{"compound": "K3SeO4F", "space_group": "I4/mcm", "method": "DFT (r2SCAN)", "volume [Å³ per atom]": 17}
{"compound": "Pt2ZrLi", "space_group": "P4/mmm, no. 123", "method": "DFT-PBEsol", "calculated band gap [eV]": 0.0}
{"compound": "NiRu2Hf3", "space_group": "I4/mmm, no. 139", "system": "I4/mmm configuration, 67% heteroatomic pairs", "method": "vdW-DF-C09", "remark": "doubtful: it includes the strain energy of another functional's geometry", "energy relative to the P4/mmm order [meV/atom]": 15.66}
{"compound": "ordered Cd0.75Mg0.25S0.75Se0.25", "space_group": "Amm2, no. 38", "method": "hybrid DFT (HSE06)", "remark": "doubtful: it includes the strain energy of another functional's geometry", "energy of formation [eV per atom]": -0.9}
{"compound": "Al2Cu2AgRh3", "space_group": "Pmmm, no. 47", "method": "r2SCAN+rVV10", "volume [Å³ per atom]": 13}
{"compound": "NbSnBaNaO6", "space_group": "F-43m, no. 216", "method": "DFT-PBEsol", "shear modulus (Hill average) [GPa]": 96.37, "Young's modulus (Hill average) [GPa]": 243.0, "elastic constant C11 [GPa]": 329.4, "elastic constant C12 [GPa]": 89.45, "elastic constant C44 [GPa]": 83.22}
{"compound": "AgGeSeF", "space_group": "P4/nmm, no. 129", "method": "TM", "remark": "doubtful: the cell isn't fully relaxed", "volume [Å³ per atom]": 17}
{"compound": "Mo4W2Nb3", "space_group": "P-3m1, no. 164", "method": "DFT (r2SCAN)", "volume [Å³ per atom]": 16}
{"compound": "BaSP2O8", "space_group": "C2/m", "method": "DFT-PBEsol", "remark": "doubtful", "hole mass (harmonic mean over directions) [m_e]": 2.494}
{"compound": "Co5NiSn6", "space_group": "Cmmm", "method": "PET-OMat-S (machine-learned potential)", "remark": "without LO-TO splitting", "top optical phonon [cm⁻¹]": 175}
{"compound": "CoHgF2", "space_group": "R-3m", "system": "spins tetrahedral", "method": "AM05", "density of states within about 0.4 eV of the Fermi level [states/eV per atom]": 0.678, "largest spin moment on one atom [μB]": 2.441, "energy relative to the parallel start [meV per Co atom]": 111.0}
{"compound": "SnCo2La2", "space_group": "R-3m, no. 166", "method": "hybrid DFT (HSE06)", "calculated band gap [eV]": 0.0}
{"compound": "Ag2GeS3", "space_group": "Cmc21, no. 36", "system": "biaxial ε∥ = +0.8%, (100) plane", "method": "DFT-PBEsol", "calculated smallest direct gap [eV]": 0.568, "experimental value": "unstrained Ag2GeS3 (Cmc21): smallest direct gap 2.13 eV (powder, UV-vis diffuse reflectance)"}
{"compound": "AgMg2BaSi", "space_group": "I4mm, no. 107", "method": "PBEsol+SOC", "density of states within about 0.2 eV of the Fermi level [states/eV per atom]": 0.439}
{"compound": "ZrAl4GeS10", "space_group": "Amm2, no. 38", "method": "SevenNet-0 (machine-learned potential)", "energy of formation [eV per atom]": -0.9}
{"compound": "wurtzite BP", "space_group": "P63mc", "system": "+4.5% shear strain between [1-100] and [11-20]", "method": "GFN1-xTB (tight binding)", "hole mass (harmonic mean over directions) [m_e]": 0.303, "energy relative to the unstrained cell [meV/atom]": 10.75, "shear stress [GPa]": 6.384}
{"compound": "K2Cd2STeSe", "space_group": "Cm", "method": "DFT (r2SCAN)", "mean electron mass [electron masses]": 0.23}
{"compound": "AuPd", "space_group": "Imma, no. 74", "method": "EAM (force field)", "volume [Å³ per atom]": 16}
{"compound": "CuAs2O6", "space_group": "P-1, no. 2", "system": "under uniaxial strain of -2.4% in the [010] direction, other dimensions fixed", "method": "rev-vdW-DF2", "net moment [μB per atom]": 0.1}
{"compound": "Ag3SCl2", "space_group": "Immm, no. 71", "method": "DFT-PBEsol", "density of states within about 0.2 eV of the Fermi level [states/eV per atom]": 0.375}
{"compound": "In4NP2As", "space_group": "Pm, no. 6", "method": "DFT-PBEsol", "volume [Å³ per atom]": 23}
{"compound": "LuYSrF8", "space_group": "C2/m, no. 12", "method": "hybrid DFT (HSE06)", "volume [Å³ per atom]": 13}
{"compound": "alpha-Bi2O3", "space_group": "P21/c", "system": "+2% uniaxial strain along [100]", "method": "DFT (r2SCAN)", "lattice constant a [Å]": 5.998, "lattice constant b [Å]": 8.077, "lattice constant c [Å]": 7.499, "density [g/cm³]": 9.284, "mean distance to the nearest neighbour [Å]": 2.161, "shortest distance from Bi to its first shell of neighbours [Å]": 2.134, "experimental value": "Bi2O3 (monoclinic alpha, P21/c): a = 5.849, b = 8.166, c = 7.51 Å (P21/c setting, on the paper's own axes); unstrained Bi2O3 (α (bismite), P21/c): density 9.371 g/cm³ (298 K, X-ray density)"}
{"compound": "SmRbO2", "space_group": "R-3m, no. 166", "system": "+0.75% uniaxial deformation along [0001]", "method": "DFT (r2SCAN)", "density of states within about 0.2 eV of the Fermi level [states/eV per atom]": 1.322, "mean Fermi velocity [10⁵ m/s]": 0.244, "spin polarisation near the Fermi level [%]": 100, "largest spin moment on one atom [μB]": 4.882}
{"compound": "In2Sr6O", "space_group": "Fm-3m, no. 225", "system": "-1% uniaxial deformation along [111]", "method": "hybrid DFT (HSE06)", "density of states within about 0.2 eV of the Fermi level [states/eV per atom]": 1.003, "energy relative to the unstrained cell [meV/atom]": 0.535, "uniaxial stress, positive in tension [GPa]": -0.518}
{"compound": "KAlSnPbO6", "space_group": "R3", "method": "SCAN", "remark": "doubtful: it includes the strain energy of another functional's geometry", "energy of formation [eV per atom]": -1.9}
{"compound": "ScHg2RbTe4", "space_group": "I222, no. 23", "method": "DFT-PBEsol", "hole mass (harmonic mean over directions) [m_e]": 1.175, "shear modulus (Hill average) [GPa]": 5.85, "Young's modulus (Hill average) [GPa]": 15.41, "Poisson's ratio (Hill average)": 0.317, "longitudinal speed of sound in a polycrystal [km/s]": 1.933}
{"compound": "VTiHfTe6", "space_group": "P3m1, no. 156", "system": "biaxial ε∥ = -0.8%, (0001) plane", "method": "rev-vdW-DF2", "density of states within about 0.2 eV of the Fermi level [states/eV per atom]": 0.568, "spin polarisation near the Fermi level [%]": 35.73, "largest spin moment on one atom [μB]": 1.303, "energy relative to the unstrained cell [meV/atom]": 0.944, "mean in-plane stress, positive in tension [GPa]": -0.738}
{"compound": "MnCdSSe", "space_group": "Pmm2, no. 25", "system": "ISPIN = 1", "method": "DFT (LDA)", "remark": "doubtful: it includes the strain energy of another functional's geometry", "energy relative to the ferromagnetic start [meV per Mn atom]": 108.3}
{"compound": "Ga2AgLiSe4", "space_group": "I-4, no. 82", "method": "DFT (r2SCAN)", "elastic Debye temperature [K]": 227.4}
{"compound": "C4H12Si", "space_group": "Pnma, no. 62", "method": "HSE06+D3", "calculated smallest direct gap [eV]": 7.199}
{"compound": "La2Sc4P2S", "space_group": "Cm", "method": "DFT (r2SCAN)", "density of states within about 0.2 eV of the Fermi level [states/eV per atom]": 0.866}